| Compound | Symmetry | Method | net magnetic moment μ [Bohr magnetons per atom] | experimental value |
|---|---|---|---|---|
| Ni2MnIn | I4/mmm | r²SCAN | 1.2 | Ni2MnIn (Fm-3m): saturation moment per atom 1.085 μB (low-temperature magnetization) |
| Ca<sub>3</sub>PN | Pnma | r²SCAN+rVV10 | 0.0 | - |
| YCuAl | Cmcm | r²SCAN | 0.0 | - |
| Fe2Co4AlSi | P4/mmm | r²SCAN | 1.4 | Co2FeAl0.5Si0.5 (alloy, Heusler, Fm-3m): saturation moment per atom 1.38 μB (epitaxial film, SQUID magnetometry) |